With PBEsol, we obtain for Co₂Ni₂SnGe (P3m1, #156) (at 5 GPa) a V/N of 12.0 A^3/atom.
Calculations on NiCuAl₂ (P2/m, #10) (+1% biaxial (001) strain at constant perpendicular cell length) with PBEsol yield a mean nearest-neighbor separation of 2.532 Å, a shortest Cu–neighbor distance in the first coordination shell of 2.532 Å and a longest Cu bond length in the first coordination shell of 2.737 Å.
With PBE, we obtain for Fe3CoNi2 (Pmmm) (at 5 GPa) a unit-cell edge length a of 2.495 Å, a unit cell dimension b of 3.523 Å, a c lattice constant of 7.543 Å, a crystal density of 8.611 g cm⁻³, a mean nearest-neighbor separation of 2.495 Å and a shortest Co–neighbor distance in the first coordination shell of 2.495 Å.
With optB88-vdW, we obtain for Pb3CGe2 (I-4m2) (remark: doubtful: it includes the strain energy of another functional's geometry) a formation energy per atom of 0.76 eV atom⁻¹.
With PBE+D3(BJ), we obtain for Ga₂NP (P3m1, #156) a crystal density of 5.215 g cm⁻³, a mean nearest-neighbor separation of 2.151 Å, a unit-cell edge length a of 3.401 Å, a c lattice constant of 11.72 Å and a mean radius of the first coordination shell around the gallium site of 2.179 Å.
Calculations on AlB₅P₆ (Amm2, #38) with PBE+D3 yield a D(E) averaged from about 0.4 eV below to about 0.4 eV above E_F of 0.046 states/eV per atom.
With r2SCAN, we obtain for Pb3Zn2SeTe4 (C2/m) a computed minimum direct energy gap of 0.612 eV.
With SevenNet-l3i5 (machine-learned potential), we obtain for Zn2Ge2C3 (R3m) an elastic tensor component C11 of 204.7 GPa, an elastic tensor component C12 of 123.0 GPa, an elastic tensor component C13 of 49.82 GPa, an elastic tensor component C33 of 204.8 GPa and an elastic tensor component C44 of 8.69 GPa.
Calculations on SnZnTiTe₄ (R3m, #160) with rVV10 yield a crystal density of 5.771 g cm⁻³, a mean nearest-neighbor separation of 2.813 Å, a unit-cell edge length a of 4.169 Å, a c lattice constant of 42.58 Å and an average Zn-site bond length (3 nearest neighbors) of 2.573 Å.
Calculations on Lu₂InGaO₆ (R3, #146) with r2SCAN (remark: doubtful: it includes the strain energy of another functional's geometry) yield a formation energy per atom of -2.85 eV atom⁻¹.
Experimentally, SnO2 (P42/mnm) has a volume of 11.91 Å³/atom (diffraction). Calculations on cassiterite (stannic oxide) with rev-vdW-DF2 yield a V/N of 12.4 A^3/atom.
With PET-OMat-S (machine-learned potential), we obtain for Pb₂SnS₂Te (Immm, #71) (remark: without LO-TO splitting) a highest optical phonon frequency at Γ of 177 cm⁻¹.